Task: estimate the r2SCAN meta-GGA result for KIn2TiCl6 (R3) (-3% uniaxial strain along [1-100]).
Answer: magnetic moment per atom 0.1 μB/atom

Experimentally, unstrained CuAlO2 (P63/mmc) has a volume of 9.99 Å³/atom (diffraction).
Q: What does DFT (PBEsol) give for 2H delafossite CuAlO2 (+1.6% uniaxial strain along [11-20])?
A: The volume is 10 Å³ per atom.

When GeO2 (P42/mnm) is measured, the volume is 9.26 Å³/atom (diffraction).
Q: What does revM06 give for GeO2 (Pa-3)?
A: The volume is 9 Å³ per atom.

Task: estimate the PET-OMAD-S (machine-learned potential) result for Ag2HfS2Se (C2/m).
Answer: ΔH_f -0.7 eV per atom